Calculated properties

revTPSS run on ε-Ti2N (P42/mnm), neutral H interstitial, 24-atom cell finished: near-Fermi-level density of states (DOS, window half-width ≈ 0.4 eV) = 0.476 states/eV per atom
r²SCAN run on TiNi2 (P6_3/mmc) finished: near-Fermi-level density of states (DOS, window half-width ≈ 0.4 eV) = 1.282 states/eV per atom
GGA-PBEsol run on Ti4Ru5Sn (P4/mmm), (110) surface, slab thickness = 8.7 Å finished: work function Φ = 4.57 eV
SCAN+rVV10 run on 6R-calcium disilicide, Vac(Si)^{×} (site 1 of 2), Si-rich limit, 24-atom supercell (remark: doubtful: it includes the strain energy of another functional's geometry) finished: energy of formation = 1.12 eV
PBEsol+SOC run on WAl (Fd-3m), (111) surface, slab thickness = 10.8 Å finished: near-Fermi-level density of states (DOS, window half-width ≈ 0.2 eV) = 0.502 states/eV per atom
r²SCAN run on CuIn4AlO8 (F-43m) finished: lattice constant a = 8.867 Å
HSE06+D3(BJ) run on PdNb2S6 (C2/m), Bi substituting for S (site 2 of 3), 1 in 18 finished: near-Fermi-level density of states (DOS, window half-width ≈ 0.4 eV) = 0.161 states/eV per atom
PET-MAD-S 1.6 (machine-learned potential) run on W2Mo3N5 (P-6m2) finished: elastic stiffness constant C44 = 73.58 GPa, ν (Hill average) = 0.335
EV93 run on Ag2PdCoF6 (P-1) (remark: doubtful: the gap is so narrow that the bands may be inverted) finished: hole effective mass mh* harmonically averaged over directions = 7.990 mₑ
r2SCAN+D3(BJ) run on TiS3 (Cmcm), sheet, 2 layers finished: computed minimum direct energy gap = 0.460 eV [experiment: bulk TiS3 (P21/m): band gap 1.0 eV]
r2SCAN+SOC run on LaRhPdGa2 (I-4m2) finished: near-Fermi-level density of states (DOS, window half-width ≈ 0.4 eV) = 0.589 states/eV per atom
optPBE-vdW run on WPt8 (I4/mmm), (001) surface, slab thickness = 3.9 Å finished: work function Φ = 5.76 eV
DFT-LDA run on In2AlN3 (P3m1), neutral In vacancy (site 2 of 4), 36-atom cell, from the pure elements (remark: doubtful: it includes the strain energy of another functional's geometry) finished: energy of formation = 6.87 eV
evGW0@r2SCAN run on Na2CoSnO4 (P2/m), Bi(Sn), site fraction 1/4 finished: computed gap between the highest occupied and lowest unoccupied levels = 1.122 eV
PET-OMAD-S (machine-learned potential) run on Ga3AlSeTe5 (Cm) finished: frequency of the lowest Γ-point optical mode (negative values denote imaginary frequencies) = 33.10 cm⁻¹
GGA-PBEsol run on Sc5Pd4Al, film with its surfaces parallel to the (101) planes, parent-cubic {510} orientation, thickness of about 10 Å, with replacement of the outermost palladium by rhodium finished: work function Φ = 3.72 eV
r²SCAN run on Al4PAsSb2 (Pmm2), S(As), site fraction 1/4 finished: lattice constant a = 4.157 Å, lattice parameter b = 8.344 Å, unit-cell parameter c = 5.810 Å, avg. dopant–NN distance (4 neighbors) = 2.498 Å, relative change in volume per atom = -0.682 %
r2SCAN+SOC run on Ag2CuSnSe4 (I-4) finished: near-Fermi-level density of states (DOS, window half-width ≈ 0.4 eV) = 0.542 states/eV per atom
mTASK run on RbAgBr3 (I4/m) finished: near-Fermi-level density of states (DOS, window half-width ≈ 0.4 eV) = 0.208 states/eV per atom
r²SCAN run on Ba2Ca2As2O (I4/mmm), Te(As), site fraction 1/10 finished: lattice constant a = 4.726 Å, unit-cell parameter c = 16.99 Å, avg. dopant–NN distance (9 neighbors) = 3.432 Å, relative change in volume per atom = 0.555 %
DFT-LDA run on Ca3MgAg2 (P4/mmm) finished: near-Fermi-level density of states (DOS, window half-width ≈ 0.4 eV) = 0.743 states/eV per atom
r²SCAN run on Ir2Rh (Immm) finished: near-Fermi-level density of states (DOS, window half-width ≈ 0.4 eV) = 0.985 states/eV per atom
r²SCAN run on Sr3HfFe2O9 (P-3m1) finished: computed gap between the highest occupied and lowest unoccupied levels = 0.000 eV
vdW-DF3-opt1 run on W3ReS2Se6 (Pm) (remark: doubtful: the cell's symmetry or starting geometry may have kept it from a lower structure) finished: near-Fermi-level density of states (DOS, window half-width ≈ 0.4 eV) = 0.205 states/eV per atom